DFT results

tetragonal V₃Al intermetallic [No. 123], -0.8% biaxial strain in the (100) plane by DFT-r2SCAN (remark: without LO-TO splitting) => highest optical phonon frequency at Γ 342 cm⁻¹
tetragonal Au₃AgBi₂ intermetallic [No. 139] by HSE12s (remark: without LO-TO splitting) => highest optical phonon frequency at Γ 129 cm⁻¹
hexagonal tin zinc nitride Sn₂ZnN [No. 194], on the lattice of Ti2ZnN by DFT-PBEsol (remark: without LO-TO splitting) => highest optical phonon frequency at Γ 387 cm⁻¹
Pt5Pd [Cmmm] by DFT-r2SCAN (remark: without LO-TO splitting) => highest optical phonon frequency at Γ 199 cm⁻¹
NiSi2 [Fm-3m], +3% uniaxial strain along [110], other dimensions held by optB88-vdW (remark: without LO-TO splitting) => highest optical phonon frequency at Γ 293 cm⁻¹
orthorhombic ordered HgS₀.₂₅Se₀.₇₅ [No. 47] by DFT-PBEsol (remark: without LO-TO splitting) => highest optical phonon frequency at Γ 181 cm⁻¹
alpha-PbO2-type GeO₂ [No. 60] by DFT-PBEsol (remark: without LO-TO splitting) => highest optical phonon frequency at Γ 784 cm⁻¹; vs lab value: GeO2 (rutile-type, P42/mnm): highest zone-centre phonon = 873 cm⁻¹ (300 K, micro-Raman spectroscopy)
orthorhombic CSe [No. 62] by r2SCAN+D3(BJ) (remark: without LO-TO splitting) => highest optical phonon frequency at Γ 1061 cm⁻¹
NiAs-type ScTe [No. 194], +1% biaxial strain in the (11-20) plane by MACE-MPA-0 (machine-learned potential) (remark: without LO-TO splitting) => highest optical phonon frequency at Γ 172 cm⁻¹
rhombohedral mercury hafnium chloride HgHfCl₆ [No. 148], +4.5% uniaxial strain along [0001] by DFT-r2SCAN (remark: without LO-TO splitting) => highest optical phonon frequency at Γ 335 cm⁻¹
orthorhombic K₂PdF₃Cl [No. 38] by DFT-r2SCAN (remark: without LO-TO splitting) => highest optical phonon frequency at Γ 515 cm⁻¹
rhombohedral ordered ScTe₀.₅S₀.₅ [No. 160], +2% biaxial strain in the (11-20) plane, other dimensions held by DFT-PBEsol (remark: without LO-TO splitting) => highest optical phonon frequency at Γ 330 cm⁻¹
trigonal Ta₂W₂S₇Se [No. 156] by r2SCAN+D3(BJ) (remark: without LO-TO splitting) => highest optical phonon frequency at Γ 424 cm⁻¹
tetragonal silver aluminum oxide AgAlO₂ [No. 122] by DFT-r2SCAN (remark: without LO-TO splitting) => highest optical phonon frequency at Γ 836 cm⁻¹; vs lab value: AgAlO2 (3-layer polytype, R-3m): highest zone-centre phonon = 711 cm⁻¹ (powder, Raman)
orthorhombic rubidium calcium gold sulfide RbCaAuS₂ [No. 67] by MACE-MPA-0 (machine-learned potential) (remark: without LO-TO splitting) => highest optical phonon frequency at Γ 328 cm⁻¹
monoclinic lead oxide Pb₂O₃ [No. 14], +2% uniaxial strain along [100] by DFT-PBEsol (remark: without LO-TO splitting) => highest optical phonon frequency at Γ 547 cm⁻¹